crystal, symmetry, functional, result, measured
orthorhombic GaLaCaO4, Pnma, r²SCAN, V/N 15 Å³/atom, GaLaCaO4 (Pna21): volume 15.49 Å³/atom (diffraction)
trigonal Zr9Li17N18, P3m1, r²SCAN, rigidity modulus 109 GPa; E 261 GPa, -
tetragonal InCd3HgLiTe2Se4, P-421m, r²SCAN, net spin moment 0.0 Bohr magnetons per atom, -
Ba8Ti6O19(O2), P4/nmm, r2SCAN+U+rVV10, weighted surface energy of the Wulff shape 0.82 J/m2; area fraction of the dominant facet family in the Wulff shape 55 %; flatness of the equilibrium crystal shape 2.3; elongation ratio of the Wulff shape 1; sphericity of the Wulff shape 0.79; E_form (5 nm NP) -3.196 eV atom⁻¹, -